Task: estimate the PBEsol on HSE06 bands + SOC result for InS [Pnnm] (+1.6% biaxial strain in the (001) plane).
Answer: spherically averaged electron mobility μn (300 K) 65.71 cm²/Vs, mean μe in the strained plane at 300 K 65.16 cm²/Vs, electron mobility perpendicular to the strained plane at 300 K 66.80 cm²/Vs, direction-averaged hole drift mobility at 300 K 52.79 cm²/Vs, ⟨μh⟩ in the strained plane (300 K) 55.02 cm²/Vs and mobility of holes along the normal to the strained plane at T = 300 K 48.33 cm²/Vs
As measured, unstrained InS (Pnnm) has an electron mobility of 50 cm²/(V s) (single crystal, 295 K, Hall mobility, Hall effect).

Q: What does PET-MAD-S 1.6+D3(BJ) (machine-learned potential) give for Ba2SeF2 [I4/mmm]?
A: The elastic stiffness constant C44 is 17.61 GPa, the Hill-averaged Poisson ratio is 0.285, the polycrystalline P-wave velocity is 3.830 km/s, the aggregate shear-wave velocity VS is 2.101 km/s and the Debye temperature from elastic wave velocities is 241.3 K.